First-principles data

Within TM, the (100) facet of Co-Ga compound CoGa2 (space group I4/mmm) (7.9 Å film) is found to have a work function φ of 4.56 eV.

Within HSE06, Sr2H2BrI (space group P4mm) is found to have an a of 4.237 angstrom and a length of lattice vector c of 8.250 angstrom.

the calcium titanium fluoride CaTiF6 (space group Fm-3m) was studied in PET-MAD-S 1.6 (machine-learned potential), where its average volume per atom equals 17.5 Å3/atom. In experiments on CaTiF6 (R-3m), the volume is 16.99 Å³/atom (diffraction).

Within rVV10, a two-dimensional structure of ordered ZrS0.5Se1.5 (space group Pmn2_1) (4 layers) (remark: doubtful) is found to have a VBM depth below vacuum of 5.59 eV.